With WC, we obtain for Ag2Au3 [C2/m, monoclinic] a volume of 17 Å³ per atom. Calculations on CuIr2La2 [Immm, orthorhombic] with PBEsol yield a volume of 21 Å³ per atom. Calculations on Ba2FO3Y [P4/nmm, tetragonal] with HSE06 yield a volume of 19 Å³ per atom. Calculations on D022 Ni3V (+1.5% equibiaxial strain in (001)) with r2SCAN yield a volume of 11 Å³ per atom. When unstrained Ni3V (I4/mmm) is measured, the volume is 11.31 Å³/atom (diffraction). With r2SCAN+D3(BJ), we obtain for Cu3Pt2 [R-3m, rhombohedral] (-2.4% equibiaxial strain in (0001)) a volume of 13 Å³ per atom. Calculations on Ga3B4P7 [I-4m2] (at 3 GPa) with r2SCAN+rVV10 yield a volume of 15 Å³ per atom. Calculations on B2MoTa [C2, monoclinic] with PET-OMat-S (machine-learned potential) yield a volume of 11 Å³ per atom. With PBEsol, we obtain for MgSnN2 (magnesium tin nitride) [Cm, monoclinic] a volume of 14 Å³ per atom. With BLYP+SOC, we obtain for HfInLiPd [F-43m, cubic] a volume of 18 Å³ per atom. With PET-OMAD-S (machine-learned potential), we obtain for CaIrSn [P4/nmm, tetragonal] (at 3 gigapascals) a volume of 22 Å³ per atom. With r2SCAN, we obtain for beta-silver aluminium oxide (+4.5% [001] uniaxial strain) a volume of 13 Å³ per atom. Measurements on unstrained AgAlO2 (Pna21) find a volume of 12.73 Å³/atom (diffraction). Calculations on ordered HgSe0.5Te0.5 [R3m, rhombohedral] (+4.5% equibiaxial strain in (11-20)) with SG4 yield a volume of 33 Å³ per atom. With r2SCAN, we obtain for CF2La2 [P-3m1, trigonal] a volume of 18 Å³ per atom. With LDA, we obtain for F4MgRbTl [I4mm, tetragonal] (+2.4% equibiaxial strain in (001)) a volume of 16 Å³ per atom. Calculations on Ir5Pt [Cmmm, orthorhombic] with HSE12s yield a volume of 14 Å³ per atom. With PBEsol, we obtain for Hf2VPt [P4/mmm] a volume of 17 Å³ per atom.